DFT results

Formula & Symmetry & System & Method & Remark & Result & experiment \\
\hline
Ba2SrAl2As4 & C2/m & - & HSE06 & - & computed minimum direct band gap 0.906 eV & - \\
Al$_2$Se$_5$ & C2/m & -3% uniaxial strain along [010], other dimensions held & r2SCAN+rVV10 & - & computed minimum direct band gap 1.946 eV & - \\
BeGeN2 & I-42d & +0.8% biaxial strain in the (001) plane & HSE06 & - & computed minimum direct band gap 4.469 eV & unstrained BeGeN2 (Pmc21): band gap = 4.9 eV (powder, diffuse reflectance) \\
SrTa2S5O & Cm & +1% uniaxial strain along [001] & HSE06 & - & computed minimum direct band gap 2.119 eV & - \\
CsNaAuBi & Ama2 & - & GW (G₀W₀@r2SCAN) & - & computed minimum direct band gap 1.079 eV & - \\
FrCs$_4$HBr$_4$ & I4/m & +3% uniaxial strain along [100], other dimensions held & HSE06 & - & computed minimum direct band gap 3.992 eV; ΔE vs. the undeformed cell 2.442 meV per atom; longitudinal stress in uniaxial tension (+) or compression (−) 0.517 GPa & - \\
InAl3P3Sb & Pmm2 & -1.5% biaxial strain in the (001) plane & LDA & - & computed minimum direct band gap 0.864 eV & - \\
cubic tungstic oxide & - & +1.2% biaxial strain in the (111) plane & TASK & - & computed minimum direct band gap 2.346 eV & unstrained WO3 (P21/c): smallest direct gap = 3.5 eV (direct optical gap, photoelectrochemical) \\
SiC & P3m1 & +3% uniaxial strain along [11-20] & HSE06 & - & computed minimum direct band gap 3.780 eV; ΔE vs. the undeformed cell 13.58 meV per atom; longitudinal stress in uniaxial tension (+) or compression (−) 13.84 GPa & unstrained SiC (cubic, F-43m): smallest direct gap = 6.0 eV (300 K) \\
GaB$_2$As$_3$ & Imm2 & - & HSE06 & - & computed minimum direct band gap 1.499 eV & - \\
Sr$_2$Sb$_2$O$_2$S$_3$ & C2/m & -2.4% biaxial strain in the (001) plane & GW (G₀W₀@r2SCAN) & - & computed minimum direct band gap 2.191 eV & unstrained Sr2Sb2O2S3 (P21/c): band gap = 2.44 eV (powder, diffuse reflectance) \\
LaBiSc2O6 & Imm2, No. 44 & - & HSE06 & - & computed minimum direct band gap 4.222 eV & - \\
zinc-blende CdS & F-43m & +2.25% shear strain between [001] and [110] & HSE06 & - & computed minimum direct band gap 2.087 eV & unstrained CdS (zincblende, F-43m): band gap = 2.4 eV (300 K, direct) \\
Zn2Si2PAs3 & C2 & +3% biaxial strain in the (001) plane, other dimensions held & GW (G₀W₀@r2SCAN) & - & computed minimum direct band gap 1.798 eV & - \\
dizinc stannate & Cmmm & - & LDA & - & computed minimum direct band gap 1.033 eV & - \\
Cu3AsS4 & Pmn21 & - & HSE06 & doubtful: the result may owe much to the strain of another method's geometry & computed minimum direct band gap 0.979 eV & smallest direct gap = 1.44 eV (optical and photocurrent spectra) \\